Al$_{3}$Cu$_{2}$Ag$_{3}$ (space group P3m1), Cu$_{Al}$ (q = 0) (next to 3 Ag and 9 Al), 32 atoms/cell by v2-sregTM → density of states within about 0.4 eV of the Fermi energy 0.305 states/eV per atom
Zn$_{3}$AuRh$_{2}$Y$_{3}$ (space group P31m), V$_{Zn}$ (q = 0), 27 atoms/cell by v2-sregTM → density of states within about 0.4 eV of the Fermi energy 0.595 states/eV per atom
(11-20) AlPrH$_{6}$ surface (space group R-3m), 9.4 Å thin film by DFT-PBEsol → highest spin moment of any atom 1.855 Bohr magnetons
(110) Sn$_{6}$In$_{5}$ surface (space group C2/m), 5.4 Å thin film by DFT-r2SCAN → density of states within about 0.2 eV of the Fermi energy 0.390 states/eV per atom
MgBa$_{2}$Ge$_{2}$O$_{7}$ (space group P-42$_{1}$m), S$_{O}$ (next to 1 Ge), 1 of 14 replaced by DFT-HSE06 → computed maximum gap around the Fermi energy 4.501 eV, computed energy separation between the highest filled and lowest empty states 4.501 eV
PbSn2Se2Te (space group P3m1), (11-20) surface, 4.3 Å film by DFT-PBEsol → E$_{vac}$ − E$_{CBM}$ 3.58 eV
Fe$_{3}$W$_{2}$P (space group P6$_{3}$/mmc), V$_{P}$ (q = 0), 36-site supercell, all Δμ = 0 relative to the elemental phases by optPBE-vdW (remark: doubtful: it includes the strain energy of another functional's geometry) → defect formation energy 2.91 eV
Ba7Bi3O2 (space group I4/mmm), neutral Bi vacancy (12-fold site), 24-atom cell by DFT (LDA) → density of states within about 0.4 eV of the Fermi energy 0.672 states/eV per atom
ThPbI5Br (space group Cc) by DFT-PBEsol (remark: doubtful) → effective mass of electrons 0.65 m0
(100) NdSeF surface (space group P4/nmm), 6.0 Å thin film by DFT-PBEsol → E$_{vac}$ − E$_{CBM}$ 4.80 eV
Mg5In (space group Amm2), (100) surface, 8.1 Å film by TM → E$_{vac}$ − E$_{F}$ 3.51 eV
(110) ZnNiCoZr surface (space group F-43m), 6.3 Å thin film by DFT-r2SCAN → E$_{vac}$ − E$_{F}$ 4.15 eV
Pd2Si (space group P31m), Sb substituting for Si (site 2 of 2), 1 in 9 by vdW-DF-C09 (remark: doubtful: it includes the strain energy of another functional's geometry) → substitution energy 1.02 eV
(110) ZnCd$_{3}$Te$_{4}$ surface (space group Pmc2$_{1}$), 8.6 Å thin film by SOGGA → E$_{vac}$ − E$_{CBM}$ 3.79 eV
Ga$_{2}$B$_{5}$P$_{6}$Sb (space group R3m), V$_{B}$ (q = 0) (site 5 of 5), 42 atoms/cell by r²SCAN+D3(BJ)-ATM (remark: doubtful: a label or description may not fit the structure that was computed) → computed maximum gap around the Fermi energy 0.254 eV, computed energy separation between the highest filled and lowest empty states 0.000 eV
(010) Co$_{2}$YLa surface (space group Amm2), 6.0 Å thin film by DFT-PBEsol → density of states within about 0.2 eV of the Fermi energy 1.165 states/eV per atom
Rh$_{6}$YSi$_{4}$ (space group P-6m2), Pt$_{Rh}$ (4-fold site), 1 of 18 replaced by DFT-r2SCAN → density of states within about 0.4 eV of the Fermi energy 0.347 states/eV per atom
Zn$_{2}$BeMgO$_{4}$ (space group I-42m), Al$_{Mg}$, 1 of 4 replaced by PBEsol+SOC → computed maximum gap around the Fermi energy 1.994 eV, computed energy separation between the highest filled and lowest empty states 0.000 eV
K3CuC4N4 (space group R3c), B substituting for C (2-fold site), 1 in 8 by DFT-r2SCAN → a-axis lattice constant 9.957 Å, cell parameter along the c axis 16.48 Å, mean dopant–nearest-neighbour distance 1.278 Å, ΔV$_{atom}$/V$_{atom}$ 3.079 %
trigonal EuMg2Sb2 (space group P-3m1, trigonal), neutral krypton interstitial (Kr_i), 30-atom supercell by DFT-r2SCAN → density of states within about 0.4 eV of the Fermi energy 1.230 states/eV per atom, spin polarization near the Fermi level 98.52 %, net magnetic moment of the simulation cell (spin only) 42 Bohr magnetons, highest spin moment of any atom 6.582 Bohr magnetons
(100) Au$_{6}$PdMg surface (space group I4/mmm), 8.0 Å thin film by DFT-r2SCAN → surface energy σ 1.20 J m-2
Ni$_{2}$Ir (space group I4/mmm), Pt$_{Ni}$, 1 of 18 replaced by DFT-r2SCAN → a-axis lattice constant 2.632 Å, cell parameter along the c axis 10.41 Å, average bond length at the dopant site (12 nearest neighbors) 2.602 Å, ΔV$_{atom}$/V$_{atom}$ 1.786 %
Ga$_{5}$NPAs$_{3}$ (space group Imm2) by DFT-r2SCAN → formation enthalpy -0.33 eV/atom
KRbGeF$_{6}$ (space group P3m1) by WC → effective mass of electrons 0.66 m0
AgAu$_{4}$Nb (space group P4/mmm) by r²SCAN+SOC (remark: doubtful: it includes the strain energy of another functional's geometry) → formation enthalpy -0.12 eV/atom
AlGa$_{2}$Sr$_{2}$ (space group C2/m) by SOGGA (remark: doubtful: it includes the strain energy of another functional's geometry) → formation enthalpy -0.38 eV/atom
hexagonal-diamond Ge by DFT-r2SCAN → volume 22.8 Å^3/atom; vs experiment: Ge (Fd-3m): volume = 22.64 Å³/atom (298 K, diffraction)
(100) TaZrSi surface (space group P4/nmm), 7.6 Å thin film by DFT-r2SCAN → mean nearest-neighbor separation 2.699 Å, height difference between the highest and lowest nuclei in the film 5.779 Å, closest atom–atom distance 2.670 Å
Sr4MnSnO8 (space group P4/mmm), N substituting for O (next to 1 Sn), 1 in 16 by DFT-r2SCAN (remark: not the ground state) → density of states within about 0.4 eV of the Fermi energy 0.100 states/eV per atom, net magnetic moment of the simulation cell (spin only) 5 Bohr magnetons, highest spin moment of any atom 2.708 Bohr magnetons
Mg$_{5}$SSe$_{4}$ (space group Immm), Sb$_{S}$, 1 of 7 replaced by PBEsol+SOC (remark: doubtful: the moment doesn't fit the electron count, so bands are partly filled on this k-mesh) → net magnetic moment of the simulation cell (spin only) 0.882 Bohr magnetons, highest spin moment of any atom 0.187 Bohr magnetons, maximum absolute local orbital moment 0.011 Bohr magnetons
Rb2CdFCl3 (space group Immm), (100) surface, 11.1 Å film by DFT-PBEsol → surface energy σ 0.25 J m-2
Hf$_{3}$S$_{4}$Se$_{2}$ (space group P31m), free-standing 2D crystal, layer count 3 by rev-vdW-DF2 (remark: doubtful) → ionization potential (IP) 6.33 eV